Simulation summary

Al (Fm-3m), at 10 GPa
functional: GGA-PBEsol
resistivity at 300 K: 1.7 μΩ cm
observed: Al (Fm-3m) at ambient pressure: resistivity = 2.65 μΩ cm (polycrystal, 293 K, handbook value)